First-principles data

Compound & Space group & Case & Method & Remark & ω$_{max}$(Γ) [cm⁻¹] & observed \\
\hline
tetragonal MgGaAlSe$_4$ & I$\bar{4}$, no. 82 & 2 GPa & PBEsol & without LO-TO splitting & 380 & - \\
tetragonal Sr$_2$SnO$_4$ & I4/mmm, no. 139 & lattice parameters set to Sr$_2$TiO$_4$ values & PET-OMAD-S (machine-learned potential) & without LO-TO splitting & 911 & - \\
rhombohedral Pb$_4$MgSe$_3$Te$_2$ & R3m, no. 160 & - & GFN1-xTB (tight binding) & without LO-TO splitting & 200 & - \\
B2 YIr & Pm-3m & - & PBEsol & without LO-TO splitting & 150 & - \\
hexagonal Laves phase TaCr$_2$ & - & 15 GPa & SevenNet-l3i5 (machine-learned potential) & without LO-TO splitting & 380 & - \\
orthorhombic CaGeCS & Pmm2, no. 25 & - & PET-MAD-S 1.6 (machine-learned potential) & without LO-TO splitting & 627 & - \\
SnTiS4 & P3m1 & - & PET-MAD-S 1.6+D3(BJ) (machine-learned potential) & without LO-TO splitting & 386 & - \\
orthorhombic Sc$_3$Al$_2$N$_5$ & Immm, no. 71 & - & PBEsol & without LO-TO splitting & 705 & - \\
tetragonal BaPd$_2$Sb$_2$ & P4/mmm, no. 123 & under biaxial strain of -2% in the (001) plane & CHGNet 0.3.0 (machine-learned potential) & without LO-TO splitting & 158 & - \\
rutile SnO$_2$ & P4$_2$/mnm, no. 136 & +3% biaxial strain parallel to (001), zero out-of-plane strain & rigid-ion Morse (force field) & without LO-TO splitting & 775 & unstrained SnO2 (rutile, P42/mnm): highest zone-centre phonon 782 cm⁻¹ (single crystal, B2g) \\
tetragonal Zn$_2$HgTe$_3$ & I$\bar{4}$m2, no. 119 & - & Stillinger-Weber (force field) & without LO-TO splitting & 270 & - \\
rhombohedral MgGeN$_2$ & R3m, no. 160 & - & PBE+D3(BJ) & without LO-TO splitting & 793 & - \\
orthorhombic GeSiO$_4$ & Cmmm, no. 65 & lattice parameters set to SnSiO$_4$ values & rigid-ion Morse (force field) & without LO-TO splitting & 845 & - \\
t-HfO$_2$ & - & - & PET-OMAD-S (machine-learned potential) & without LO-TO splitting & 654 & HfO2 (P21/c): highest zone-centre phonon 773 cm⁻¹ (Raman scattering) \\
tetragonal Ga$_4$PNSb$_2$ & I$\bar{4}$, no. 82 & - & PET-OMat-S (machine-learned potential) & without LO-TO splitting & 495 & - \\
wurtzite InN & P6$_3$mc, no. 186 & under biaxial strain of +0.75% in the (0001) plane & PET-OMAD-S (machine-learned potential) & without LO-TO splitting & 546 & InN (F-43m): highest zone-centre phonon 457 cm⁻¹ (film, Raman scattering) \\
Na5Cl3Br2 & Immm & - & PET-OMat-S (machine-learned potential) & without LO-TO splitting & 204 & - \\
fluorite-type Al2Cu & Fm-3m & - & PET-OMat-S (machine-learned potential) & without LO-TO splitting & 272 & - \\
hcp Hf & P63/mmc & +1.5% biaxial strain in the (10-10) plane, other dimensions held & PBEsol & without LO-TO splitting & 88 & - \\
Hf2ZrWSi4 & Pmm2 & - & PET-MAD-S 1.6 (machine-learned potential) & without LO-TO splitting & 384 & - \\
Ga4As3Sb & Pmm2 & - & PBEsol & without LO-TO splitting & 261 & - \\
orthorhombic CaSbBr & Fdd2, no. 43 & - & PET-MAD-S 1.6 (machine-learned potential) & without LO-TO splitting & 219 & - \\
hexagonal BN & P$\bar{6}$m2, no. 187 & - & optB88-vdW & without LO-TO splitting & 1375 & BN (hexagonal, P63/mmc): highest zone-centre phonon 1370 cm⁻¹ (Lorentz oscillator parameters from literature infrared data) \\
cubic PdAu$_7$ & Fm$\bar{3}$m, no. 225 & - & PBE & without LO-TO splitting & 152 & - \\